First-principles data

orthorhombic TiMnCuS4 (Imma)
functional: r2SCAN
atomic volume: 17.8 Å³/atom

trigonal Ga2CuSc3 (P-3m1)
functional: r2SCAN
atomic volume: 18.1 Å³/atom

orthorhombic Au2Pd3Mn3 (Cmmm)
functional: r2SCAN
atomic volume: 15.5 Å³/atom

cubic Ga6Pd7Er4 (Im-3m)
functional: r2SCAN
atomic volume: 17.7 Å³/atom

monoclinic Ag3Pd6Sb (C2/m)
functional: r2SCAN
atomic volume: 16.0 Å³/atom

alpha-PbO2-type germanium dioxide
functional: r2SCAN
atomic volume: 9.2 Å³/atom
measured: GeO2 (P42/mnm): volume 9.22 Å³/atom (diffraction)

orthorhombic Al9Pt3Na2 (Cmcm)
functional: r2SCAN
atomic volume: 16.8 Å³/atom

orthorhombic Au3Ag2Mg (Cmmm)
functional: r2SCAN
atomic volume: 17.3 Å³/atom

AgHg2BSe4 (I-4)
functional: HSE06
atomic volume: 24.1 Å³/atom

tetragonal ZnCd4Te5 (I-4)
functional: r2SCAN
atomic volume: 33.7 Å³/atom

orthorhombic HfSe5 (Cmcm)
functional: r2SCAN
atomic volume: 27.3 Å³/atom

monoclinic Sn4Ca3SrO12 (Pm)
functional: r2SCAN+rVV10
atomic volume: 12.5 Å³/atom

TiVO4 (I41md)
functional: r2SCAN+U
atomic volume: 10.1 Å³/atom

CuAlTeS (Cc)
functional: r2SCAN+rVV10
atomic volume: 22.2 Å³/atom

K4NaTa5O15 (Pmm2)
functional: r2SCANh
atomic volume: 12.5 Å³/atom

Ho5S7 (C2/m)
functional: r2SCAN
atomic volume: 22.4 Å³/atom

Cd5Se4S (P3m1)
functional: r2SCAN+rVV10
atomic volume: 27.7 Å³/atom

3R-CuYO2
functional: HSE06
atomic volume: 15.3 Å³/atom

orthorhombic ZnEr2Ge3 (Pnma)
functional: r2SCAN
atomic volume: 20.3 Å³/atom

tetragonal Hg6Pr (P4/mmm)
functional: r2SCAN
atomic volume: 26.1 Å³/atom

chalcopyrite MgSnAs2 (I-42d)
functional: r2SCAN
atomic volume: 27.6 Å³/atom

cubic Laves phase Ni2La
functional: r2SCAN
atomic volume: 16.3 Å³/atom
measured: volume 16.56 Å³/atom (diffraction)

tetragonal Pt4Fe (I4/m)
functional: r2SCAN
atomic volume: 14.8 Å³/atom

tetragonal Ir2NdSi2 (P4/nmm)
functional: r2SCAN
atomic volume: 17.2 Å³/atom